Calculated properties

1. In2O3 [R-3]: r2SCAN meta-GGA V/N 13.5 Å³ per atom [measured: In2O3 (R-3c): volume = 12.61 Å³/atom (diffraction)]
2. Zr6NO2 [Pnnm]: r2SCAN meta-GGA V/N 16.0 Å³ per atom
3. zinc tin antimonide (ZnSnSb2) [I-42d]: GGA-PBEsol V/N 31.1 Å³ per atom
4. Nb4Rh4As3P [Pm]: GGA-PBEsol V/N 14.8 Å³ per atom